Calculated properties

strontium titanium ruthenium oxide Sr2TiRuO6 (Fm-3m, no. 225) by DFT (r2SCAN) -> formation energy -2.77 eV/atom
zirconium tin platinum telluride ZrSnPtTe6 (Cm, no. 8) by rVV10 -> density of states within about 0.2 eV of the Fermi level 0.343 states/eV per atom, shear modulus (Hill average) 13.57 GPa, Young's modulus (Hill average) 35.90 GPa, Poisson's ratio (Hill average) 0.323
V2Mn (I4/mmm) by DFT (r2SCAN) -> lowest optical phonon at the zone centre (negative if imaginary) 233.9 cm⁻¹
AlNi4Sb (F-43m) by DFT (PBEsol) -> shear modulus (Hill average) 53.15 GPa, Young's modulus (Hill average) 144.2 GPa, elastic constant C11 207.7 GPa, elastic constant C12 148.3 GPa, elastic constant C44 78.48 GPa, Poisson's ratio (Hill average) 0.357
lithium gallium telluride (P3m1, no. 156) by hybrid DFT (HSE06) -> computed smallest direct gap 0.979 eV; vs observed: LiGaTe2 (chalcopyrite, I-42d): band gap 2.41 eV (single crystal, 298 K)
Pb3ZnSeTe3 (Amm2, no. 38) by DFT-LDA -> volume 30.0 Å³/atom
BeIn2SiN4 (I-42m) by PET-OMAD-S (machine-learned potential) (remark: without LO-TO splitting) -> highest zone-center phonon frequency 729 cm-1
thallium sodium silver selenide TlNaAg2Se2 (P-3m1, no. 164) by LMBJ (remark: doubtful) -> hole mass (harmonic mean over directions) 0.252 m_e
Ge2MnSe4 (R-3m, no. 166) by DFT (r2SCAN) -> net magnetic moment 0.51 μB/atom
RbCdClBr2 (P21/m, no. 11), +0.75% biaxial strain in the (001) plane by DFT (PBEsol) -> static dielectric constant 8.7
zinc-blende GaN (F-43m), -2% biaxial strain in the (110) plane by GFN1-xTB (tight binding) -> volume 12.6 Å³/atom; vs observed: unstrained GaN (P63mc): volume 11.52 Å³/atom (diffraction)
NaLiRaSnSe4 (I-4) by PBEsol+SOC (remark: doubtful: it includes the strain energy of another functional's geometry) -> energy of mixing from Li2RaSnSe4 and Na2RaSnSe4 in the I-42m structure -9.821 meV/atom
OsP4 (C2221) by TASK -> computed smallest direct gap 1.486 eV; vs observed: OsP4 (h, triclinic, P-1): band gap 0.6 eV (powder, 450 to 500 K, thermal gap, twice the resistivity activation energy, resistivity vs temperature)
Ca2SnTe3 (Immm), -1% uniaxial strain along [010] by DFT (r2SCAN) -> lowest optical phonon at the zone centre (negative if imaginary) 30.78 cm⁻¹, mean electronic relative permittivity 10.92, long-wavelength refractive index (mean over directions) 3.304
K4Pt2S2TeSe (Cm, no. 8) by DFT (PBEsol) (remark: doubtful) -> hole mass (harmonic mean over directions) 1.724 m_e
NiCo2SiGe (P-6m2, no. 187), at 6 GPa by hybrid DFT (HSE06) -> density of states within about 0.2 eV of the Fermi level 0.397 states/eV per atom
intermetallic TaNbMo (Imma, no. 74) by DFT (r2SCAN) -> computed band gap 0.00 eV
intermetallic BaAgSn (P4/nmm, no. 129) by DFT (PBEsol) -> density of states within about 0.2 eV of the Fermi level 0.700 states/eV per atom, shear modulus (Hill average) 17.80 GPa, Young's modulus (Hill average) 46.04 GPa, elastic constant C11 74.51 GPa, elastic constant C12 17.99 GPa, elastic constant C13 23.34 GPa
intermetallic NiCu3 (Cmmm, no. 65) by DFT (PBEsol) -> density of states within about 0.2 eV of the Fermi level 0.538 states/eV per atom, mean Fermi velocity 4.708 10⁵ m/s, Drude plasma energy (mean over directions) 6.001 eV, resistivity times mean free path, ρλ (mean over directions) 7.939 10⁻¹⁶ Ω m², energy relative to the I4/mmm structure -5.06 meV/atom
intermetallic PtAg (P63/mmc, no. 194) by DFT-LDA -> density of states within about 0.2 eV of the Fermi level 0.403 states/eV per atom, mean Fermi velocity 8.405 10⁵ m/s
intermetallic Sc2NiTl (P4/mmm, no. 123) by hybrid DFT (HSE06) -> density of states within about 0.2 eV of the Fermi level 0.339 states/eV per atom, mean Fermi velocity 7.013 10⁵ m/s, shear modulus (Hill average) 41.40 GPa, Young's modulus (Hill average) 107.0 GPa, elastic constant C11 148.4 GPa, elastic constant C12 58.32 GPa
AgCuAl2Se4 (I-42m) by PET-MAD-S 1.6+D3(BJ) (machine-learned potential) (remark: without LO-TO splitting) -> highest zone-center phonon frequency 391 cm-1
intermetallic Ba2Cu2In (Immm, no. 71) by PET-MAD-S 1.6 (machine-learned potential) (remark: without LO-TO splitting) -> highest zone-center phonon frequency 121 cm-1
ordered Zr0.75Hf0.25Si (Pm, no. 6) by MACE-MPA-0 (machine-learned potential) -> formation energy -0.92 eV/atom
CdHg3H4Br4 (P1, no. 1) by DFT-LDA (remark: doubtful: it includes the strain energy of another functional's geometry) -> energy of mixing from HgHBr and CdHBr in the P1 structure -16.35 meV/atom
scandium indium zinc selenide ScInZnSe3 (Cmcm, no. 63) by DFT (PBEsol) -> lattice constant a 3.883 Å, lattice constant b 14.14 Å, lattice constant c 10.21 Å, density 5.473 g/cm³, mean distance to the nearest neighbour 2.610 Å
potassium copper sulfide KCuS (Pnma, no. 62) by rev-vdW-DF2 (remark: doubtful) -> hole mass (harmonic mean over directions) 0.923 m_e
ZrTeSe2S2 (P-1) by rVV10 -> computed band gap 0.61 eV
lithium oxide LiO8 (Cm, no. 8), at 3 GPa by DFT (PBEsol) -> density of states within about 0.2 eV of the Fermi level 0.263 states/eV per atom
intermetallic Nb2VCu (Ama2, no. 40) by hybrid DFT (HSE06) -> computed band gap 0.00 eV
ZrPSe (Immm, no. 71) by DFT (r2SCAN) -> density of states within about 0.2 eV of the Fermi level 0.173 states/eV per atom
cadmium zinc tin oxide CdZn3SnO6 (R3m, no. 160) by PBEsol0+SOC -> computed band gap 2.11 eV